Computed values

compound & space group & system & lab value & theory & remark & result \\
\hline
B$_{4}$PN$_{3}$ & P$\bar{4}$3m, no. 215 & - & - & GGA-PBEsol & - & computed electronic band gap 1.59 eV \\
cadmium metastannate (CdSnO$_{3}$) & Pnma, no. 62 & gallium-on-cadmium substitution, 1 of 8 replaced & undoped CdSnO3 (Pnma): optical gap = 3.0 eV (at an unstated temperature) & GGA-PBEsol & - & computed largest gap near E$_{F}$ 0.679 eV; computed HOMO-LUMO energy gap ΔE$_{HL}$ 0.000 eV \\
ordered Sc$_{0.5}$In$_{0.5}$N (0 1 0) & Pmmn, no. 59 & slab thickness = 6.9 Å & - & GGA-PBEsol & - & average nearest-neighbor distance 2.234 Å; film thickness t from the outermost nuclear positions 4.612 Å; closest atom–atom distance 2.179 Å \\
ZrTiVN$_{3}$ (11$\bar{2}$0) & P3m1, no. 156 & slab thickness = 6.1 Å & - & GGA-PBEsol & - & DOS within ~0.2 eV of E$_{F}$ 0.527 states/eV per atom \\
AuIn & - & (110)-oriented film, approx. thickness 8 Å, Ni instead of the outermost Au & - & GGA-PBE & - & computed electronic band gap 0.00 eV \\
α-Zr & P63/mmc & (11-20) surface, 6.5 Å film & Zr (α (hcp), P63/mmc): mean surface energy = 1.9 J/m² & MEAM (force field) & - & surface energy γ 2.35 J m⁻² \\
ordered GaTe$_{0.5}$Se$_{0.25}$S$_{0.25}$ & Cm, no. 8 & - & - & MACE-MPA-0+D3(BJ) (machine-learned potential) & - & polycrystalline shear modulus in the Voigt-Reuss-Hill approximation 17.69 GPa; polycrystalline Young's modulus (Hill) 44.61 GPa; ω$_{max}$(Γ) of the simulation cell 274.9 cm-1; Poisson's ratio (Hill) 0.261 \\
Ni2TlS2 & I4/mmm & - & - & GGA-PBEsol & - & DOS within ~0.2 eV of E$_{F}$ 0.880 states/eV per atom \\
Ce$_{2}$IrFeSi$_{2}$ & P$\bar{4}$m2, no. 115 & - & - & GGA-PBEsol & - & a 4.024 Å; length of lattice vector c 6.833 Å; density 8.770 g/cm³; average nearest-neighbor distance 2.590 Å; mean bond length at the Ir site for 4-fold coordination 2.386 Å \\
SnSi$_{2}$N$_{4}$ & P2$_{1}$/m, no. 11 & - & - & rSCAN & - & CBM effective mass 0.41 m0 \\
MgZn$_{2}$O$_{3}$ (0 1 0) & Imm2, no. 44 & slab thickness = 4.9 Å & - & GGA-PBE & - & average nearest-neighbor distance 1.901 Å; film thickness t from the outermost nuclear positions 3.194 Å; closest atom–atom distance 1.872 Å \\
tin disulfide (SnS$_{2}$) & Fd$\bar{3}$m, no. 227 & neutral copper interstitial, 24 atoms per supercell & - & GGA-PBEsol & - & largest displacement magnitude among host-lattice atoms 0.045 Å \\
A15 trivanadium silicide & - & arsenic-on-silicon substitution, 25% As substitution & - & GGA-PBE & doubtful & DOS within ~0.4 eV of E$_{F}$ 1.050 states/eV per atom \\
CoPd & P-6m2 & (11-20) surface, 5.3 Å film & - & GGA-PBEsol & - & surface energy γ 2.12 J m⁻² \\
Si$_{2}$CGe & Pmn2$_{1}$, no. 31 & indium-on-silicon substitution (3-fold site), 6.25% In substitution & - & LDA & - & DOS within ~0.4 eV of E$_{F}$ 0.086 states/eV per atom \\
ordered Cd$_{0.5}$Zn$_{0.5}$Te (11$\bar{2}$0) & P3m1, no. 156 & slab thickness = 9.0 Å & - & PBE+D4 & - & computed electronic band gap 1.90 eV \\
BaSrO4 & Pmn21 & - & - & PBE+D3(BJ) & doubtful: it includes the strain energy of another functional's geometry & E$_{f}$ -1.91 eV per atom \\
copper chromium disulfide (CuCrS$_{2}$) & R3m, no. 160 & neutral sulfur on the copper site, +3% biaxial strain in the (0001) plane, 28-atom supercell & - & GGA-PBEsol & - & average outward breathing displacement of the defect's nearest neighbours 0.091 Å; largest displacement magnitude among host-lattice atoms 0.479 Å \\
ordered In$_{0.25}$Al$_{0.75}$N & Cm, no. 8 & neutral aluminum vacancy (site 2 of 3), pure-element reservoirs, 32-atom supercell & - & RPBE+D3 & doubtful: it includes the strain energy of another functional's geometry & E$_{form}$ 8.60 eV \\
rock-salt zirconium carbide (0 0 1) & - & slab thickness = 7.0 Å & ZrC (Fm-3m): mean surface energy = 0.9 J/m² & MACE-MPA-0 (machine-learned potential) & - & surface energy γ 2.12 J m⁻² \\
CoCuAl & F-43m & - & - & PET-OMat-S (machine-learned potential) & - & polycrystalline shear modulus in the Voigt-Reuss-Hill approximation 3.72 GPa; polycrystalline Young's modulus (Hill) 11.06 GPa; C$_{11}$ 121.3 GPa; C$_{12}$ 119.5 GPa; C$_{44}$ 8.59 GPa; Poisson's ratio (Hill) 0.485 \\
La$_{2}$LuYO$_{6}$ & Pm, no. 6 & - & - & GGA-PBE & - & computed largest gap near E$_{F}$ 3.957 eV; computed HOMO-LUMO energy gap ΔE$_{HL}$ 3.957 eV \\
ordered SnSe$_{1.25}$S$_{0.75}$ & Cm, no. 8 & atomically thin sheet, 3-layer & - & LDA & doubtful & directionally averaged hole effective mass (harmonic mean) 0.406 m0 \\
ordered Mg$_{0.5}$Zn$_{0.5}$O & R3m, no. 160 & neutral oxygen interstitial, pure-element reservoirs, 28-atom supercell & - & MACE-MPA-0 (machine-learned potential) & - & E$_{form}$ 1.17 eV \\
YAl$_{2}$N$_{3}$ (1 1 0) & Cmc2$_{1}$, no. 36 & slab thickness = 10.0 Å & - & GGA-PBE & - & valence band maximum below the vacuum level 3.69 eV \\
ZnIn$_{2}$ (1 0 1) & I4/mcm, no. 140 & slab thickness = 6.6 Å & - & GGA-PBE & - & workfunction 4.05 eV \\
ordered Sn$_{0.125}$Si$_{0.875}$ & Pm, no. 6 & - & - & GGA-PBE & - & computed HOMO-LUMO energy gap ΔE$_{HL}$ 0.162 eV \\
WGeSi & I4mm, no. 107 & - & - & PET-OMAD-S (machine-learned potential) & - & K$_{0}$ 200 GPa \\
Sr$_{4}$Nb$_{2}$TiPbO$_{12}$ & P4/mmm, no. 123 & - & - & GGA-PBE & - & DOS within ~0.4 eV of E$_{F}$ 0.114 states/eV per atom \\
Ga$_{3}$P$_{2}$As & I$\bar{4}$m2, no. 119 & neutral arsenic vacancy, pure-element reservoirs, 30-atom supercell & - & LDA & - & E$_{form}$ 3.06 eV \\
Cu$_{5}$Al (0 0 1) & P2/m, no. 10 & slab thickness = 19.0 Å & - & GGA-PBEsol & - & workfunction 4.94 eV \\
SnSSe & - & atomically thin sheet & - & PW91 & - & computed largest gap near E$_{F}$ 0.978 eV; computed HOMO-LUMO energy gap ΔE$_{HL}$ 0.978 eV \\